Calculated properties

Ni3GeO5 (P4/nmm) was studied in DFT (r2SCAN), where its max. atomic spin moment m_s equals 1.680 μ_B.

In experiments on Al2GeO4F2 (Pnma), a = 8.985, b = 8.521, c = 4.755 Å (302 K, diffraction, on the paper's own axes). topaz-type Al2GeO4F2 was studied in DFT (r2SCAN), where its ρ equals 4.164 g cm⁻³, its nearest-neighbor distance averaged over all atoms equals 1.781 Å, its lattice parameter a equals 8.987 Å, its b lattice parameter equals 8.529 Å, its cell parameter along the c axis equals 4.757 Å and its ⟨d⟩ from the Al site to its 6 NNs equals 1.865 Å.

Ga3InAl2As6 (No. 157) ((0001) plane strained biaxially by -0.8%) was studied in PBE+D3(BJ), where its harmonic mean of the directional hole effective masses equals 0.136 m₀.

In experiments on Ag2O (Pn-3m), the volume is 17.50 Å³/atom (diffraction). Within WC, cuprite-type Ag2O (No. 224) is found to have a V/N of 17.7 Å³/atom.